Calculated properties

At the r2SCAN+rVV10 level, Ba2BSe4 (P21/m) shows a Ba 5p electron count per atom (filled states) of 6.0, an E_F-referenced center of mass of the occupied Ba 5p partial DOS of -12.50 eV, a B 2p electron count per atom (filled states) of 2.3, a Se 4p electron count per atom (filled states) of 4.8 and an E_F-referenced center of mass of the occupied Se 4p partial DOS of -2.09 eV.
At the r2SCAN+rVV10 shifted to the HSE06 gap level, C3H15Mo3N3S4 (P-1, #2) shows a calculated E_onset − E_g of 0.02 eV, an optical absorption edge at 10 μm⁻¹ (direct transitions only) of 1.21 eV, an α at 589 nm (direct transitions only) of 0.00 per μm and an ideal solar cell efficiency for a 0.5 μm thick absorber with direct absorption only of 20.2 %.
At the r2SCAN level, LaPd2Zn4 (P4_2/mnm, #136) shows a V/N of 17.4 Å3/atom.
At the r2SCAN+rVV10 level, C22H22Cl2CuN2O8S2 (P-1, #2) shows a V/N of 10.1 Å3/atom.
At the r2SCAN level, Sc3NiCu2 (Cmmm) shows a CIE 1976 lightness of 66, a colour parameter a* of 5, a colour coordinate b* of 4 and a chroma (C*_ab) of 6.
At the r2SCAN+U level, schafarzikite-type MnSb2O4 shows a mean Bader basin volume V_Bader of Mn of 9.6 Å³, a mean Bader basin volume V_Bader of Sb of 23.9 Å³ and a mean Bader basin volume V_Bader of O of 14.5 Å³.
At the r2SCAN+U+rVV10 level, Tl2Mn2Cl7 (C2/m, #12) shows a m_h* (5° from c) of 0.90 m0, an effective mass of holes in the b direction of 2.0 m0 and a hole mass 5° off the bc-plane normal of 5.0 m0.
At the r2SCAN+rVV10 level, Ta2PdSe2S4 (C2/m, #12) shows a 400–700 nm absorption cross section per volume of a sphere in water in the small-particle limit of 7.7 μm²/μm³ and a 700–1350 nm absorption cross section per volume of a sphere in water in the small-particle limit of 4.4 μm²/μm³.
At the r2SCAN+rVV10 shifted to the HSE06 gap level, KHg2SeBr8 (P-1) shows an index of refraction at 51° to the a-axis for a wavelength of 589 nm of 2.54, a refractive index at 589 nm for light polarized at 34° to b of 2.61 and a n (λ = 589 nm, E at 33° to c) of 2.67.
According to HSE06, Bi2PoSe2 (R3m, #160) has a calculated lowest direct bandgap of 0.65 eV and a calculated band gap with SOC of 0.00 eV.
At the r2SCAN level, SrAg2PdF6 (P2_1/c, #14) shows a V/N of 15.4 Å3/atom.
According to r2SCAN+rVV10 shifted to the HSE06 gap, Sn3I4Br2 (P-3m1, #164) has an ordinary refractive index at 589 nm of 2.78 and a refractive index n_c at 589 nm of 2.70.
At the r2SCAN+rVV10 level, LaScSb2 (R-3m) shows a Sc–Sb nearest-neighbor distance of 2.99 Å and a La–Sb nearest-neighbor distance of 3.22 Å.
According to r2SCAN+rVV10, RbAg3ZrSe4 (P-43m) has a CBM effective mass of 0.31 m0.
According to r2SCAN+SOC, CdZnSeS (P3m1, #156) has a r²SCAN energy gap with spin-orbit interaction of 1.62 eV. When Cd0.5Zn0.5S0.5Se0.5 (wurtzite, P63mc) is measured, the band gap is 2.45 eV (film, 300 K, optical transmission).
At the r2SCAN+rVV10 shifted to the HSE06 gap level, CsRbNiH6 (P3m1, #156) shows a long-wavelength refractive index of 1.81, an electronic dielectric constant of 3.29, a real refractive index (589 nm) of 1.87, a zero-frequency electronic birefringence Δn(0) of 0.037, an optical anisotropy Δn (589 nm) of 0.045 and an Abbe's number of 19.
At the r2SCAN level, Sc2IO6 (P4_2/mnm, #136) shows a ħω_p (intraband, unscreened) of 1.83 eV, a smallest eigenvalue of the unscreened plasma frequency tensor of 1.29 eV, a lowest plasmon frequency of 0.97 eV, a width of the transparent window on the high-energy side of the plasmon of 1.65 eV, a total solar absorptance of an opaque surface of 80 % and a luminous transmittance of a 10 nm thick film of 90 %.
According to r2SCAN, Bi2Mg4O9 (P-3c1, #165) has a mean Bader basin volume V_Bader of Bi of 13.0 Å³, a mean Bader basin volume V_Bader of Mg of 4.7 Å³ and a mean Bader basin volume V_Bader of O of 14.2 Å³.
At the r2SCAN+rVV10 level, C20H13ClO2S (P-1, #2) shows an absolute value of the nuclear quadrupole coupling constant of chlorine of 69.0 MHz and a highest Cl NQR frequency of 34.5 MHz.
At the r2SCAN level, ScWIr6 (P4/mmm) shows a bulk modulus of 317 GPa.
At the r2SCAN level, Ba2PdCu3Sb4 (P-4m2, #115) shows a Cu–Sb nearest-neighbor distance of 2.66 Å, a Pd–Sb nearest-neighbor distance of 2.72 Å and a Ba–Pd nearest-neighbor distance of 3.50 Å.
At the r2SCAN level, Fe2Ni5Zn (I4/mmm, #139) shows a Fe–Ni nearest-neighbor distance of 2.47 Å, a shortest Ni–Ni bond length of 2.50 Å and a Ni–Zn nearest-neighbor distance of 2.50 Å.
At the r2SCAN level, LaCuGaAl (R3m) shows a bulk modulus of 75 GPa.
At the r2SCAN level, CaScPt2 (P4/mmm, #123) (remark: metallic, and in good metals electrons carry most of the heat) shows a κ_el at 300 K from the Wiedemann–Franz relation of 100 W m⁻¹ K⁻¹, a B/G of 2.55, a longitudinal sound velocity of 3.87 km/s, a sound velocity v_T (shear mode) of 1.96 km/s, a mean sound velocity v_m of 2.20 km/s, a characteristic Debye temperature Θ of 244 K and a minimal lattice thermal conductivity (k_min) of 0.60 W m⁻¹ K⁻¹.
At the r2SCAN level, HfTiCr4 (F-43m, #216) shows a 400–700 nm absorption cross section per volume of a sphere in water in the small-particle limit of 9.7 μm²/μm³ and a 700–1350 nm absorption cross section per volume of a sphere in water in the small-particle limit of 2.4 μm²/μm³.
At the r2SCAN+U+rVV10 level, NH4MnPO4·H2O (Pmn2_1, #31) shows a P 3p electron count per atom (filled states) of 1.1, a barycentre of the filled part of the P 3p band referenced to the valence band edge E_v of -6.05 eV, an O 2p electron count per atom (filled states) of 5.1 and a barycentre of the filled part of the O 2p band referenced to the valence band edge E_v of -4.18 eV.
According to HSE06, C14H24N2O16S2 (P-1, #2) has a calculated lowest direct bandgap of 4.26 eV and a calculated band gap with SOC of 4.20 eV.
According to r2SCAN, ScAlCO (R-3m, #166) has a B/G of 1.43, a longitudinal sound velocity of 10.0 km/s, a sound velocity v_T (shear mode) of 6.02 km/s, a mean sound velocity v_m of 6.66 km/s, a characteristic Debye temperature Θ of 876 K and a minimal lattice thermal conductivity (k_min) of 2.4 W m⁻¹ K⁻¹.
According to r2SCAN+U, Be2MnF6 (C2/c, #15) has a site-projected magnetic moment of Mn of 4.19 μ_B.
According to r2SCAN, Zr3Ru2Rh (P4/mmm, #123) has a ħω_p (intraband, unscreened) of 4.44 eV, a smallest eigenvalue of the unscreened plasma frequency tensor of 4.35 eV, a lowest plasmon frequency of 11.61 eV, a total solar absorptance of an opaque surface of 43 %, a luminous transmittance of a 10 nm thick film of 28 % and a hyperbolic spectral bandwidth Δ(ħω) of 0.00 eV.
At the r2SCAN level, MgZnMoO4 (Imma, #74) shows a mean local plus induced spin moment per Mo atom of 1.67 μ_B.
At the r2SCAN+rVV10 level, Ag2HgGeSe2S2 (Fmm2, #42) shows a pressure coefficient of the band gap dE_g/dP of 25.8 meV/GPa, a calculated volumetric deformation potential of the energy gap of -1.53 eV, a calculated change in the smallest direct energy gap per unit volumetric strain of -1.53 eV and a bulk modulus −V(∂P/∂V) of 59.1 GPa.